Simulation summary

Task: estimate the PBE result for the (11-20) facet of rhombohedral ordered ZnS0.6Se0.4 (R3m) (thickness t = 3.9 Å).
Answer: E_vac − E_VBM 6.02 eV

Task: estimate the rev-vdW-DF2 result for a free-standing 2D crystal of CdCl2-type CoCl2 (R-3m) (thickness of 2 layers).
Answer: E_vac − E_VBM 6.39 eV

Task: estimate the revPBE+D3(BJ) result for the (110) facet of cubic Na2 Te1 (Fm-3m) (thickness t = 15.5 Å).
Answer: E_vac − E_VBM 4.57 eV

Q: What does LDA give for a free-standing 2D crystal of Mo2 S6 W1?
A: The E_vac − E_VBM is 6.06 eV.

Task: estimate the HSE06@PBE result for the (100) facet of tetragonal Al1 In2 P3 (I-4m2) (thickness t = 4.1 Å).
Answer: E_vac − E_VBM 5.91 eV

Task: estimate the r2SCAN+D3(BJ) result for the (110) surface of zinc-blende AlP (F-43m) (3.9 Å film).
Answer: E_vac − E_VBM 6.30 eV

Task: estimate the PBEsol result for the (10-10) facet of wurtzite ZnO (thickness t = 5.6 Å).
Answer: E_vac − E_VBM 5.90 eV
Measurements on it find an ionisation energy of 8 eV ((10-10) face).

Task: estimate the rVV10 result for a free-standing 2D crystal of monoclinic Cr1 Mo1 O12 W2 (Cm) (layer number N = 1) (remark: doubtful).
Answer: E_vac − E_VBM 8.10 eV

Q: What does PBEsol give for the (100) facet of orthorhombic Al2 As2 In1 Sb1 (Imm2) (thickness t = 6.3 Å)?
A: The E_vac − E_VBM is 4.94 eV.

Q: What does PBE0@PBE give for a (110)-oriented film of Ba1 Te1 (approx. thickness 10 Å, Cd instead of the outermost Ba)?
A: The E_vac − E_VBM is 6.58 eV.

Task: estimate the LAK result for the (010) facet of orthorhombic Al2 As2 Ga1 P1 (Imm2) (thickness t = 12.0 Å).
Answer: E_vac − E_VBM 5.64 eV

Q: What does r2SCAN+D3(BJ) give for a free-standing 2D crystal of rhombohedral Bi1 Sb1 Se3 (R3m) (layer number N = 1) (remark: doubtful)?
A: The E_vac − E_VBM is 5.81 eV.

Task: estimate the r2SCAN result for the (11-20) facet of trigonal ordered Mg0.5Zn0.5S0.75Se0.25 (P3m1) (thickness t = 5.9 Å).
Answer: E_vac − E_VBM 6.15 eV

Task: estimate the HSE06 result for the (11-20) facet of trigonal Al2 N1 P1 (P3m1) (thickness t = 3.4 Å).
Answer: E_vac − E_VBM 6.40 eV

Task: estimate the PBE+D3(BJ) result for a free-standing 2D crystal of orthorhombic S3 Sb2 (Pnma) (layer number N = 1).
Answer: E_vac − E_VBM 5.41 eV

Q: What does LDA give for the (110) facet of beta-Y2Si2O7 (thickness t = 5.4 Å)?
A: The E_vac − E_VBM is 6.43 eV.